compound  space group  system  method  remark  result  expt.
Pd1 Pt3 Si2  C222, No. 21  neutral vacant Pt site (Va$_{\mathrm{Pt}}$) (site 3 of 3), 24-atom host supercell  TPSS  -  density of states within about 0.4 eV of the Fermi level 0.343 states/eV per atom  -
Ti3SSe5  -  sheet  PBE  -  lattice constant a 3.478 Å; lattice constant b 17.99 Å; mean distance to the nearest neighbour 2.523 Å; height between the outermost atoms 3.342 Å; mean distance from Ti to its 6 nearest neighbours 2.564 Å  -
Sb$_2$S$_3$ (antimony trisulfide)  C2/m, No. 12  neutral vacant S site (Va$_{\mathrm{S}}$) (2-fold site), 30-atom host supercell  PBE+D3(BJ)  -  mean outward shift of the defect site's first shell of neighbours -0.113 Å; largest shift of a host atom 0.151 Å  -
Cd1 Pb3 Se6 Sn2  Cmmm, No. 65  -  PET-OMat-S (machine-learned potential)  -  volume 28.3 Å³/atom  -
Al1 B1 N2(010) surface  Pmc2$_1$, No. 26  10.1 Å thick layer  PBEsol  -  ionization potential 5.32 eV  -
InAl2NP2  P3m1  (11-20) surface, 3.7 Å film  HSEsol  -  computed smallest direct gap 2.957 eV  -
VMoPt4  C2/m  -  PBE  -  shortest distance between two atoms 2.712 Å  -
YCI  C2/m  -  r2SCAN+D3(BJ)  -  volume 24.5 Å³/atom  volume = 24.03 Å³/atom (diffraction)
ScS (scandium monosulfide)  -  (001) surface slab, around 8 Å in thickness  PBEsol  -  density of states within about 0.2 eV of the Fermi level 0.467 states/eV per atom  -
Co1 Ga1 Hf1(10$\bar{1}$0) surface  P$\bar{6}$2m, No. 189  17.9 Å thick layer  PET-OMat-S (machine-learned potential)  -  surface energy 1.96 J/m2  -
BaHg  Pm-3m  -  PBEsol  -  lattice constant a 4.084 Å; density 8.239 g/cm³; mean distance to the nearest neighbour 3.537 Å; shortest distance between two atoms 3.537 Å  a = 4.133 Å (CsCl type)
CdSe (cadmium selenide)  P4/nmm, No. 129  -  PBE+D3(BJ)  -  elastic constant C44 19.69 GPa  -
wurtzite magnesium telluride  -  substitutional Ga impurity at the Mg site (Ga$_{\mathrm{Mg}}$), doped with 25% gallium  PBEsol  -  lattice constant a 4.649 Å; lattice constant c 7.073 Å; mean distance from the doped site to its 4 nearest neighbours 2.741 Å; change in volume per atom -0.947 %  -
4H-zinc sulfide(11$\bar{2}$0) surface  -  5.8 Å thick layer  HSE06@PBE  -  computed band gap 3.74 eV  bulk ZnS (4H, P63mc): band gap = 3.85 eV
ordered GaSe$_{0.5}$S$_{0.5}$  -  neutral Se antisite on the Ga site (Se$_{\mathrm{Ga}}$) (next to 1 Ga, 1 S and 2 Se) in a sheet, 36-atom host supercell  PBE  doubtful  electron affinity 5.40 eV  -
marcasite-type ruthenium diantimonide(100) surface  -  15.0 Å thick layer  PBE  -  mean distance to the nearest neighbour 2.613 Å; distance between the film's outermost nuclei 14.26 Å; shortest distance between two atoms 2.559 Å  -
Hf1 N4 Nb3(100) surface  Imm2, No. 44  6.0 Å thick layer  PBE  -  surface energy 2.39 J/m2  -
Ge4 H1  -  atomically thin sheet, Br substitution at the outermost H sites  PBEsol  -  electron affinity 5.23 eV  -
Ga2 Lu1 O6 Sc1  Cm, No. 8  -  PBEsol  doubtful  hole mass (harmonic mean over directions) 1.611 m_e  -
Mg1 N2 Zr1(11$\bar{2}$0) surface  R$\bar{3}$m, No. 166  8.0 Å thick layer  PBEsol  -  electron affinity 2.77 eV  -
SnC3Si12  I-4m2  -  LDA  -  density 3.134 g/cm³; mean distance to the nearest neighbour 2.070 Å; lattice constant a 7.224 Å; lattice constant c 9.986 Å; mean distance from Sn to its 4 nearest neighbours 2.424 Å; mean distance from C to its 4 nearest neighbours 2.012 Å  -
spinel cadmium indate  -  neutral H interstitial defect (H$_{\mathrm{i}}$), relative to the pure elements, supercell of 28 atoms  PBEsol  doubtful  formation energy 0.49 eV  -
rock-salt lithium chloride  -  substitutional Mg impurity at the Li site (Mg$_{\mathrm{Li}}$), site fraction 1/27  r²SCAN  -  computed widest gap near the Fermi level 5.600 eV; computed gap between filled and empty levels 0.774 eV  undoped LiCl (NaCl structure, Fm-3m): band gap = 9.4 eV
anti-CdCl2-type cesium oxide(11$\bar{2}$0) surface  R$\bar{3}$m, No. 166  18.6 Å thick layer  TPSS  -  ionization potential 2.05 eV  -